Task: estimate the hybrid DFT (HSE06) result for CuPbSiP3 (space group Cm).
Answer: density of states within about 0.4 eV of the Fermi level 0.101 states/eV per atom

Task: estimate the DFT (r2SCAN) result for ordered Rb1.5Na0.5S (space group P-4m2).
Answer: calculated band gap 2.2 eV

Q: What does SCAN give for Ga3BP4 (space group Amm2)?
A: The calculated smallest direct gap is 1.142 eV.

Task: estimate the DFT (PBEsol) result for Ti6AgSe8 (space group R-3) (remark: without LO-TO splitting).
Answer: highest zone-center phonon frequency 307 cm-1

Q: What does PET-MAD-S 1.6 (machine-learned potential) give for BaCaP (space group P4/nmm)?
A: The bulk modulus is 39 GPa.

Task: estimate the DFT (r2SCAN) result for AgAl2Se4 (space group P-42m).
Answer: density 4.460 g/cm³, mean distance to the nearest neighbour 2.432 Å, lattice constant a 5.304 Å, lattice constant c 6.323 Å and mean distance from the Se site to its 3 nearest neighbours 2.474 Å

Q: What does rev-vdW-DF2 give for MnGeO2 (space group P4/nmm)?
A: The density of states within about 0.2 eV of the Fermi level is 0.371 states/eV per atom, the spin polarisation near the Fermi level is -12.41 % and the largest spin moment on one atom is 3.671 μB.

Q: What does DFT (r2SCAN) give for Ga2GeN (space group P6_3/mmc) (12 GPa)?
A: The density of states within about 0.2 eV of the Fermi level is 0.276 states/eV per atom.

Q: What does DFT (r2SCAN) give for CrMn3Ni2 (space group Amm2) (12 GPa)?
A: The lattice constant a is 3.974 Å, the lattice constant b is 2.386 Å, the lattice constant c is 12.81 Å, the density is 9.141 g/cm³, the mean distance to the nearest neighbour is 2.384 Å and the shortest distance from Mn to its first shell of neighbours is 2.382 Å.

Task: estimate the SCAN+rVV10 result for CsAcSe2 (space group P6_3/mmc).
Answer: mean electron effective mass 0.54 m_e

Task: estimate the DFT (LDA) result for ZrMo2S8 (space group P-3m1).
Answer: formation energy -0.5 eV/atom

Q: What does DFT (PBEsol) give for AsSe2 (space group P-3m1)?
A: The density is 6.096 g/cm³, the mean distance to the nearest neighbour is 2.680 Å, the lattice constant a is 3.801 Å, the lattice constant c is 5.069 Å and the mean distance from the Se site to its 6 nearest neighbours is 2.822 Å.

Task: estimate the DFT (r2SCAN) result for Rb2SiAsP (space group Ima2).
Answer: formation energy -0.6 eV/atom

Task: estimate the hybrid DFT (HSE06) result for ScBi2SeS3Cl (space group Cm) (biaxially strained by +0.75% in the (001) plane).
Answer: volume 26 Å³/atom

Q: What does LAK give for tetragonal CsO2 (space group I4/mmm) (-1.2% biaxial strain in the (001) plane)?
A: The mean Fermi velocity is 0.968 10⁵ m/s.

Q: What does DFT (LDA) give for Ta5WCo4 (space group P4/mmm) (remark: doubtful: it includes the strain energy of another functional's geometry)?
A: The formation energy is -0.1 eV/atom.

Task: estimate the DFT (r2SCAN) result for ZrNi2In5 (space group I4/mmm) (+1.5% biaxial strain in the (001) plane, other dimensions held).
Answer: mean distance to the nearest neighbour 2.752 Å, shortest distance from In to its first shell of neighbours 2.630 Å and longest distance from In to its first shell of neighbours 3.241 Å

Task: estimate the r2SCAN+D3(BJ)-ATM result for vacancy-ordered double perovskite Cs2TiI6 (remark: without LO-TO splitting).
Answer: highest zone-center phonon frequency 199 cm-1

Task: estimate the hybrid DFT (HSE06) result for MgCdHg4S6 (space group Cm).
Answer: volume 25 Å³/atom

Task: estimate the GFN1-xTB (tight binding) result for Pb5SSe2Te2 (space group R-3m) (R-3m order with 14% unlike pairs).
Answer: volume 27 Å³/atom

Task: estimate the DFT (r2SCAN) result for Mg2Co2CuO5 (space group Amm2).
Answer: calculated band gap 0.0 eV

Q: What does DFT (r2SCAN) give for Mn4Fe8NiPt (space group C2) (remark: doubtful: it includes the strain energy of another functional's geometry)?
A: The formation energy is 0.3 eV/atom.

Task: estimate the TM result for CrWN2 (space group Cm) (-2.25% biaxial strain in (001), no Poisson relaxation).
Answer: calculated band gap 0.0 eV

Task: estimate the DFT (PBEsol) result for MoFeIr2 (space group P4/mmm).
Answer: volume 13 Å³/atom

Q: What does MACE-MPA-0 (machine-learned potential) give for Ti3VWN5 (space group R3m)?
A: The lowest optical phonon at the zone centre (negative if imaginary) is 67.81 cm⁻¹.

Q: What does mBEEF give for Al4CN2Se (space group I-42m)?
A: The volume is 13 Å³/atom.

Q: What does SG4 give for eta2-AlCu?
A: The density of states within about 0.2 eV of the Fermi level is 0.209 states/eV per atom.

Q: What does DFT (r2SCAN) give for C4H12I4N2 (space group P-1) (4 GPa)?
A: The volume is 12 Å³/atom.
In the lab, C4H12I4N2 (P-1) at ambient pressure shows a volume of 14.74 Å³/atom (295 K, diffraction).

Task: estimate the GFN1-xTB (tight binding) result for TiMo3SSe7 (space group Cm) (4 GPa).
Answer: density of states within about 0.4 eV of the Fermi level 0.453 states/eV per atom

Task: estimate the GLLB-SC result for Mg2BeCd3Te6 (space group P3m1).
Answer: calculated smallest direct gap 2.043 eV

Task: estimate the hybrid DFT (HSE06) result for La2S2Te (space group P-3m1).
Answer: calculated band gap 2.6 eV

Q: What does EAM (force field) give for MgTiNi4 (space group F-43m)?
A: The lowest optical phonon at the zone centre (negative if imaginary) is 103.6 cm⁻¹.